Calculations on As₂Ba (Pc, monoclinic) with HSE06 yield a calculated bandgap of 0.8 eV.
With r2SCAN, we obtain for a (001)-oriented surface of P₂Pt₈Y (C2/m, monoclinic) a workfunction of 5.2 eV.
Calculations on a (110)-oriented surface of inverse spinel In₂MgO₄ (Imma, orthorhombic) with r2SCAN (remark: may be polar) yield a γ_surf of 1.8 J/m2.
Calculations on As₃Be₂Ge₂P (C2, monoclinic) with HSE06 yield a calculated minimum direct band gap of 1.69 eV, a calculated energy gap including spin-orbit interaction of 1.22 eV, a D_calc of 4.55 g cm⁻³ and an E_compound − E_competing phases of 4 meV per atom.
Calculations on S₄Sc₂Zn (Fd-3m, cubic) with r2SCANh yield a calculated bandgap of 1.6 eV. In the lab, it shows a band gap of 2.1 eV (powder, 300 K, optical).
With r2SCAN, we obtain for Ga₃₅N₃₆V (P3m1, trigonal) a volume per atom of 11 Å³ per atom.
With r2SCAN+rVV10, we obtain for P₂Se₆Ti (R3, rhombohedral) a ΔH_f of -0.5 eV atom⁻¹.
Calculations on a (100)-oriented surface of GaNiY (Pnma, orthorhombic) (spin-restricted) with r2SCAN yield a γ_surf of 1.5 J/m2.
Calculations on Ga₂KPt₃ (P6/mmm, hexagonal) with r2SCAN yield a modulus of elasticity in shear of 59 GPa and an elastic modulus of 153 GPa.
Calculations on Co₃MgNi₈O₃₂P₈ (P1, triclinic) with r2SCAN+U (remark: the magnetic order is undecided) yield a total magnetic moment per atom of 0.1 μB/atom.
With r2SCAN, we obtain for Ir₇La₂₃Mg₄ (P6₃mc, hexagonal) a volume per atom of 31 Å³ per atom.
Calculations on LaN₄PZn₂ (I-42m, tetragonal) with r2SCAN yield a total magnetic moment per atom of 0.0 μB/atom.
Calculations on O₇V₃ (C2/c, monoclinic) with r2SCAN+U yield a volumetric strain ΔV/V_0 due to filling with Li of 4.1 %, an average Li insertion potential vs. Li metal of 2.99 V, an energy above competing phases after full Li insertion of 40 meV per atom, an incorporated Li content x (atoms/f.u.) of 0.67 and an average binding energy per Li atom in the voids of 2.99 eV.
With r2SCAN, we obtain for Y3Ir7B2 (R-3m) a modulus of elasticity in shear of 85 GPa and an elastic modulus of 226 GPa.
With r2SCAN, we obtain for BiLu₃₁O₆₄ (Cm, monoclinic) a D_calc of 9.45 g cm⁻³, an E_compound − E_competing phases of 32 meV per atom and a cohesive energy (E_coh) of 6.44 eV atom⁻¹.
Calculations on AgCsSn₃ (I4mm, tetragonal) with r2SCAN yield a bulk modulus B of 36 GPa.
With r2SCAN, we obtain for the (114) surface of Ca3Au2Bi2 (Immm) a γ_surf of 0.5 J/m2.
Calculations on ScSbSe3 (R3m) with r2SCAN+D4 yield a modulus of elasticity in shear of 22 GPa and an elastic modulus of 54 GPa.
Calculations on ScTaB4 (Immm) with r2SCAN+rVV10 (remark: 75% if the elements aren't told apart) yield a Wulff area fraction of the main facet family of 51 %.
Calculations on a (310)-oriented surface of inverse perovskite CInTi₃ with r2SCAN yield a γ_surf of 2.4 J/m2.
With the study of doping limits (r2SCAN, against HSE06's band edges), we obtain for AuPO4 (C2/c) an E_C − E_F at the n-type doping limit of -0.55 eV, a p-type Fermi level limit above E_v of 0.25 eV and a lower of the two doping limits, each measured into the gap from its band edge of -0.55 eV.
With r2SCAN, we obtain for a (013)-oriented surface of Ir₂Rh (Immm, orthorhombic) a workfunction of 5.4 eV.
Calculations on Ba₂GaPt (Amm2, orthorhombic) with r2SCAN+rVV10 yield a total magnetic moment per atom of 0.0 μB/atom.
Calculations on MgSc₂Te₄ (Fd-3m, cubic) with HSE06 yield a calculated minimum direct band gap of 1.13 eV and a calculated energy gap including spin-orbit interaction of 0.81 eV.
With LDA, we obtain for a (10-11)-oriented surface of Hf₃InN₂ (P6₃/mmc, hexagonal) a γ_surf of 2.0 J/m2.
Calculations on the (001) surface of Hf5ZrN4 (C2/m) with r2SCAN yield a γ_surf of 2.4 J/m2.
With r2SCAN, we obtain for an isolated Ga impurity in MoSi (P4/nmm, tetragonal) a gallium heat of solution of 0.18 eV, a dissolution energy of gallium at saturation of 0.32 eV and a V(cell with one Ga solute) − V(pristine cell) of 2.3 Å^3.
With r2SCAN, we obtain for AlCuSTe (Cc, monoclinic) a modulus of elasticity in shear of 32 GPa and an elastic modulus of 84 GPa.
Calculations on a (001)-oriented surface of AlGa₃N₄ (Pm, monoclinic) with r2SCAN+rVV10 yield an E_vac − E_CBM (semilocal DFT) of 3.11 eV and an ionisation potential from a semi-local functional of 6.13 eV.
With r2SCAN, we obtain for LaMnSi (P4/nmm, tetragonal) a bulk modulus B of 61 GPa.
With PBEsol, we obtain for NOZr₆ (R32, rhombohedral) a bulk modulus B of 141 GPa.
With PBEsol, we obtain for neutral v_Ti in SiTi₃ (Cmcm, orthorhombic) a change in net spin moment caused by a single vacancy of 0.00 Bohr magnetons.